DFT results

Within LAK, Cs2Na2SeTe (space group P4mm) is found to have a volume per atom of 37.6 Å³ per atom. RuO4 (space group C2/c) was studied in DFT (LDA), where its volume per atom equals 13.2 Å³ per atom. Within PBEsol0, Rb3BAs2 (space group C2/c) is found to have a volume per atom of 33.6 Å³ per atom. As measured, it has a volume of 34.62 Å³/atom (diffraction). CrNiIrPt (space group Pmmm) was studied in HISS (remark: doubtful), where its volume per atom equals 13.8 Å³ per atom.